{"compound": "tetragonal Ti2V2Ir", "space_group": "I4/mmm, tetragonal", "method": "BLYP", "remark": "doubtful: it includes the strain energy of another functional's geometry", "formation energy per atom [eV/atom]": -0.46}
{"compound": "trigonal MoCo3Si5", "space_group": "P3m1, trigonal", "method": "r2SCAN+rVV10", "formation energy per atom [eV/atom]": -0.36}
{"compound": "orthorhombic Ag3AuCu2Ga4", "space_group": "Amm2, orthorhombic", "method": "BEEF-vdW", "remark": "doubtful: it includes the strain energy of another functional's geometry", "formation energy per atom [eV/atom]": 0.02}
{"compound": "ScHfP2", "space_group": "I41/amd", "method": "optB86b-vdW", "remark": "doubtful: it includes the strain energy of another functional's geometry", "formation energy per atom [eV/atom]": -1.47}
{"compound": "ZrTi2Nb6", "space_group": "C2/m", "method": "HSE06", "remark": "doubtful: it includes the strain energy of another functional's geometry", "formation energy per atom [eV/atom]": 0.08}
{"compound": "α-Y2NCl3", "method": "r2SCAN+D3(BJ)-ATM", "formation energy per atom [eV/atom]": -2.53}
{"compound": "Pb2TiSnO6", "space_group": "I4mm", "method": "GGA-PBEsol", "formation energy per atom [eV/atom]": -1.94}
{"compound": "monoclinic PtGaS", "space_group": "P2_1, monoclinic", "method": "r2SCAN+SOC", "remark": "doubtful: it includes the strain energy of another functional's geometry", "formation energy per atom [eV/atom]": -0.58}
{"compound": "Mg7ZnSeTe7", "space_group": "Pmm2", "method": "r²SCAN", "formation energy per atom [eV/atom]": -1.03}
{"compound": "tetragonal ZrRu2SiGe", "space_group": "I4mm, tetragonal", "method": "AM05", "remark": "doubtful: it includes the strain energy of another functional's geometry", "formation energy per atom [eV/atom]": -0.65}
{"compound": "monoclinic Y2Ta2C3", "space_group": "C2/m, monoclinic", "method": "SevenNet-0 (machine-learned potential)", "formation energy per atom [eV/atom]": -0.55}
{"compound": "orthorhombic Mo3CP", "space_group": "Cmcm, orthorhombic", "method": "HSE06", "formation energy per atom [eV/atom]": -0.26}
{"compound": "orthorhombic CdSnSCl2", "space_group": "Cmcm, orthorhombic", "method": "MS-B86bl", "remark": "doubtful: it includes the strain energy of another functional's geometry", "formation energy per atom [eV/atom]": -0.71}
{"compound": "monoclinic Ag4AlGa3Te8", "space_group": "Cm, monoclinic", "method": "GGA-PBEsol", "formation energy per atom [eV/atom]": -0.18}
{"compound": "hexagonal NbCo2", "space_group": "P6_3/mmc, hexagonal", "method": "GGA-PBEsol", "formation energy per atom [eV/atom]": -0.20, "experimental value": "NbCo2 (Fd-3m): formation enthalpy = -13.7 kcal/mol (298 K)"}
{"compound": "triclinic Ca4Mg6ZnIn3", "space_group": "P1, triclinic", "method": "GGA-PBEsol", "formation energy per atom [eV/atom]": -0.24}
{"compound": "KTaO3", "space_group": "R-3", "method": "rev-vdW-DF2", "remark": "doubtful: it includes the strain energy of another functional's geometry", "formation energy per atom [eV/atom]": -2.82, "experimental value": "KTaO3 (perovskite, Pm-3m): formation enthalpy = -1408 kJ/mol (powder, calorimetry)"}
{"compound": "monoclinic Hf3Zr2S5Se5", "space_group": "Cm, monoclinic", "system": "sheet, 1 monolayer", "method": "r2SCAN+D3(BJ)", "formation energy per atom [eV/atom]": -1.64}
{"compound": "monoclinic SrYLuF8", "space_group": "C2, monoclinic", "method": "GGA-PBEsol", "formation energy per atom [eV/atom]": -4.07}
{"compound": "orthorhombic Rh14SiGe", "space_group": "Fmm2, orthorhombic", "method": "AM05", "remark": "doubtful: it includes the strain energy of another functional's geometry", "formation energy per atom [eV/atom]": -0.14}
{"compound": "orthorhombic Al2SiO5", "space_group": "Cmcm, orthorhombic", "method": "GGA-PBEsol", "formation energy per atom [eV/atom]": -2.93, "experimental value": "Al2SiO5 (sillimanite, Pnma): formation enthalpy = -2586.1 kJ/mol (298.15 K)"}
{"compound": "tetragonal La2Sc4Ge3O2", "space_group": "I4/mmm, tetragonal", "method": "GGA-PBEsol", "formation energy per atom [eV/atom]": -1.72}
{"compound": "hexagonal RuZn2Si", "space_group": "P6_3/mmc, hexagonal", "method": "GGA-PBEsol", "formation energy per atom [eV/atom]": -0.25}
{"compound": "Sr4PSbICl", "space_group": "P2/m", "method": "PET-MAD-S 1.6 (machine-learned potential)", "formation energy per atom [eV/atom]": -1.75}
{"compound": "monoclinic Al3Ga5C6", "space_group": "Pm, monoclinic", "method": "LDA", "remark": "doubtful: it includes the strain energy of another functional's geometry", "formation energy per atom [eV/atom]": 0.32}
{"compound": "monoclinic CdSn5Te2S4", "space_group": "C2/m, monoclinic", "method": "SevenNet-l3i5 (machine-learned potential)", "formation energy per atom [eV/atom]": -0.36}
{"compound": "monoclinic Ag3Au5Sn8", "space_group": "C2/m, monoclinic", "method": "GGA-PBEsol", "formation energy per atom [eV/atom]": -0.15}
{"compound": "monoclinic Sc3In2Se6", "space_group": "C2/m, monoclinic", "method": "r2SCAN+SOC", "remark": "doubtful: it includes the strain energy of another functional's geometry", "formation energy per atom [eV/atom]": -1.46}
{"compound": "orthorhombic GaAl7Sb7As", "space_group": "Pmm2, orthorhombic", "method": "r²SCAN", "formation energy per atom [eV/atom]": -0.27}
{"compound": "BaRu2O8", "space_group": "C2/m", "method": "LDA", "remark": "doubtful: it includes the strain energy of another functional's geometry", "formation energy per atom [eV/atom]": -1.45}
{"compound": "orthorhombic Pt6Cu2Zn", "space_group": "Fmmm, orthorhombic", "method": "LDA", "remark": "doubtful: it includes the strain energy of another functional's geometry", "formation energy per atom [eV/atom]": -0.17}
{"compound": "Y3ScAl4", "space_group": "Im-3m", "method": "HSE06", "formation energy per atom [eV/atom]": -0.47}